Calculations on Pd5TlAs [P4/mmm, No. 123] with PBE yield a volume of 17 A^3/atom.

Calculations on Hf2WOs3 [P6_3/mmc, No. 194] with PBE yield a volume of 17 A^3/atom.

With PBEsol, we obtain for K2C3O7 [C2, No. 5] a volume of 14 A^3/atom.

With PBE, we obtain for K3BP2 [C2/c, No. 15] a volume of 30 A^3/atom. Experiment gives it a volume of 29.20 Å³/atom (diffraction).

With r2SCAN, we obtain for Zn2C [Pn-3m] a volume of 15 A^3/atom.

With PBE, we obtain for Mg2Au3Ga [P-3m1, No. 164] a volume of 18 A^3/atom.

With r2SCAN+D4, we obtain for rhombohedral BiI3 [R-3] a volume of 44 A^3/atom. When it is measured, the volume is 42.23 Å³/atom (diffraction).

Calculations on GaAl3O6 [R3, No. 146] with r2SCAN yield a volume of 9 A^3/atom.

Calculations on Pa2VS5 [C2/c, No. 15] with r2SCAN yield a volume of 21 A^3/atom.

Calculations on TiCuH [P4/nmm, No. 129] with r2SCAN yield a volume of 10 A^3/atom.

With r2SCAN, we obtain for Gd3ScO6 [R-3, No. 148] a volume of 15 A^3/atom.

With r2SCAN, we obtain for NaMgH3 (sodium magnesium hydride) [R-3c, No. 167] a volume of 11 A^3/atom. Measurements on NaMgH3 (Pnma) find a volume of 11.39 Å³/atom (diffraction).